Computed values

- Ga₆AlAs₄Sb₃ (space group #8), Se_Sb (site 3 of 3), site fraction 1/9: DFT-LDA computed gap between filled and empty levels 0.000 eV
- ordered Sn₀.₅Ge₀.₀₆₂₅Si₀.₄₃₇₅ (space group #81), neutral Siᵢ, 32-site supercell, all Δμ = 0 relative to the elemental phases: r2SCAN meta-GGA formation energy 3.12 eV
- FeCo₉ (space group #187), C_Co (site 2 of 5), 11.1% C substitution: DFT (PBEsol) lattice constant a 2.497 Å, lattice constant c 18.42 Å, mean distance from the doped site to its 12 nearest neighbours 2.199 Å, change in volume per atom -4.597 %
- Cu₂MnGeS₄ (space group #121): r2SCAN meta-GGA largest spin moment on one atom 4.315 μB; vs lab value: Cu2MnGeS4 (Pmn21): ordered moment 4.3 μB (for Mn, neutron diffraction)
- Ga₄Al₂AsSb₅ (space group #5): r2SCAN+D3(BJ)-ATM (remark: doubtful: it includes the strain energy of another functional's geometry) formation energy -0.26 eV per atom
- Zr₄MoGe₃ (space group #140): HSE06 hybrid DFT density of states within about 0.4 eV of the Fermi level 0.403 states/eV per atom
- Zr5C2N3 (space group I4/mmm), (110) surface, 4.6 Å film: DFT-LDA (remark: doubtful: it includes the strain energy of another functional's geometry) surface energy 1.98 J/m²
- LiNi₂P₂ (space group #139), neutral Vac_P, 25-atom supercell: DFT-LDA density of states within about 0.4 eV of the Fermi level 0.531 states/eV per atom
- Hf₃Se₄(001) slab (space group #12), 11.8 Å thin film: DFT (PBEsol) surface energy 1.41 J/m²
- Mo₄C₃ (space group #160), neutral Vac_Mo (site 1 of 4), 28-atom supercell, Mo-rich conditions: PET-OMAD-S (machine-learned potential) formation energy 2.52 eV
- Y₂CoAl₄Ge₂ (space group #139): DFT (PBEsol) volume 18.0 Å³ per atom
- Nb5V (space group C2/m), (110) surface, 9.2 Å film: r2SCAN meta-GGA mean distance to the nearest neighbour 2.650 Å, distance between the film's outermost nuclei 7.854 Å, shortest distance between two atoms 2.589 Å
- YScPt (space group #157), Hf_Y, site fraction 1/9: DFT (PBEsol) substitution energy 0.56 eV
- Mo₂IrCo(110) slab (space group #123), 3.8 Å thin film: HISS (remark: doubtful: it includes the strain energy of another functional's geometry) surface energy 3.29 J/m²
- InP(001) slab (space group #136), 14.6 Å thin film: r2SCAN meta-GGA electron affinity 4.23 eV; vs lab value: InP (F-43m): electron affinity 4.35 eV
- In₅GaAs₃Sb₃ (space group #156): HSE06 hybrid DFT computed gap between filled and empty levels 0.081 eV
- Be₂CdSe₃ (space group #43): HSE06 hybrid DFT formation energy -0.82 eV per atom
- In₃PAs₂ (space group #186): r2SCAN meta-GGA lattice constant a 4.261 Å, lattice constant c 21.02 Å
- Co₂NiPd₂Si₁₀ (space group #71): vdW-DF-cx (remark: doubtful: it includes the strain energy of another functional's geometry) energy of mixing from Co2Ni3Si10 and Co2Pd3Si10 in the Immm structure 5.591 meV/atom
- Zn₄In₄Ga₃Ge (space group #1): DFT (PBEsol) formation energy 0.05 eV per atom
- Cu4SiGeSe6 (space group Cm): HSE06 hybrid DFT formation energy -0.39 eV per atom
- Ti₄CoNi₃ (space group #38): r2SCAN meta-GGA (remark: doubtful: the cell and its end members may not have kept one structure) energy of mixing from TiCo and TiNi in the Cmcm structure 13.28 meV/atom
- Zr₆RuIn (space group #148), neutral Inᵢ, 32-atom supercell: HISS density of states within about 0.4 eV of the Fermi level 0.689 states/eV per atom
- ZrAgZn₂ (space group #225), Mg_Zn, site fraction 1/16: TM density of states within about 0.4 eV of the Fermi level 0.421 states/eV per atom